Calculated properties

Crystal	Symmetry	Case	observed	Functional	Remark	Result
ordered Sr0.5Ca0.5ZrO3	Imm2	-	-	HSE06	-	density 5.024 g/cm³; mean distance to the nearest neighbour 2.149 Å; lattice constant a 5.788 Å; lattice constant b 8.079 Å; lattice constant c 5.742 Å; mean distance from the Zr site to its 6 nearest neighbours 2.091 Å
Zr-Pt-Cu-Al compound Zr2PtCuAl4	Amm2	-	-	PBEsol	-	elastic Debye temperature 404.8 K
3R-tantalum diselenide	-	-	TaSe2 (P63/mmc): volume = 21.67 Å³/atom (diffraction)	vdW-DF3-opt2	-	volume 21.9 Å³/atom
aluminum tetraoxycarbide	Cmc21	-	volume = 12.46 Å³/atom (diffraction)	r²SCAN	-	volume 12.4 Å³/atom
CaYSn2	P4/mmm	-	-	r²SCAN-L	-	energy of formation -0.62 eV/atom
Mg-In compound MgIn3	I4/mmm	-	-	AM05	-	energy of formation -0.06 eV/atom
3R-niobium disulphide	-	sheared by +2.25% between the [11-20] and [1-100] axes	-	rVV10	-	lowest optical phonon at the zone centre (negative if imaginary) 201.2 cm⁻¹
La2YCu3O6	C2/m	-	-	LDA	-	volume 16.5 Å³/atom
ordered ZnGe0.5Si0.5N2	I-4	-	-	PET-MAD-S 1.6 (machine-learned potential)	-	elastic constant C44 163.4 GPa; Poisson's ratio (Hill average) 0.257; longitudinal speed of sound in a polycrystal 7.826 km/s; transverse speed of sound in a polycrystal 4.474 km/s; elastic Debye temperature 670.5 K
Fe5Co3	R32	-	-	PBEsol+DMFT	-	largest lasting moment of a d shell in the paramagnet 2.052 μB; largest instantaneous moment of a d shell 2.498 μB
magnesium gallium telluride (MgGa2Te4)	P-42m	-	-	PBEsol	-	calculated smallest direct gap 0.681 eV
Ag2HgSiTe4	I-42m	-	-	PET-OMAD-S (machine-learned potential)	-	shear modulus (Hill average) 14.03 GPa; Young's modulus (Hill average) 38.12 GPa; elastic constant C11 57.05 GPa; elastic constant C12 39.13 GPa; elastic constant C13 38.69 GPa; elastic constant C33 56.38 GPa
MnPb	P213	-	-	PBEsol	-	net moment 1.54 μB/atom
zinc silicate	I-42m	+1% uniaxial deformation along [001], cell otherwise fixed	-	mBEEF	-	energy relative to the unstrained cell 0.773 meV/atom; uniaxial stress, positive in tension 1.080 GPa
nickel gallium oxide (NiGaO3)	P63/mmc	-	-	PBEsol	without LO-TO splitting	top optical phonon 718 cm-1
Rb2Mg2PSb	P4mm	-	-	BLYP	-	elastic constant C33 20.07 GPa; elastic constant C44 10.71 GPa; Poisson's ratio (Hill average) 0.198; longitudinal speed of sound in a polycrystal 3.379 km/s; transverse speed of sound in a polycrystal 2.073 km/s; elastic Debye temperature 212.9 K
ordered Bi2Te2.25S0.75	Pm	-	-	HSE06+D3(BJ)	-	energy of formation -0.26 eV/atom
yavapaiite-type BaSnP2O8	-	-	density = 4.369 g/cm³ (single crystal, 298 K, X-ray density, single-crystal X-ray diffraction), a = 8.214, b = 5.246, c = 7.894 Å (single crystal, single-crystal X-ray diffraction, on the paper's own axes)	HSE06	-	density 4.295 g/cm³; mean distance to the nearest neighbour 1.673 Å; lattice constant a 8.307 Å; lattice constant b 5.248 Å; lattice constant c 7.929 Å; β of the conventional cell 93.95 °
Ta-Nb-W-Ru compound TaNbWRu3	Pm	-	-	PBEsol	-	energy of formation -0.16 eV/atom
HfZrGe2O8	Cm	at 20 GPa	-	HSE06	-	volume 11.2 Å³/atom
ScLaNi4	F-43m	-	-	PET-OMat-S (machine-learned potential)	-	lowest optical phonon at the zone centre (negative if imaginary) 110.2 cm⁻¹
HfRuCoAl	F-43m	on the lattice of HfRuIrAl	-	WC	-	net moment 0.00 μB/atom
ordered In0.6Ga0.2Al0.2Sb	Cm	-	-	TM	doubtful: the cell isn't fully relaxed	mean electron mass 0.03 m_e
ordered Ge0.75Si0.25	P-4m2	-	-	r²SCAN	-	lattice constant a 3.968 Å; lattice constant c 5.602 Å; density 4.630 g/cm³; mean distance to the nearest neighbour 2.419 Å; shortest distance from Ge to its first shell of neighbours 2.410 Å; longest distance from Ge to its first shell of neighbours 2.448 Å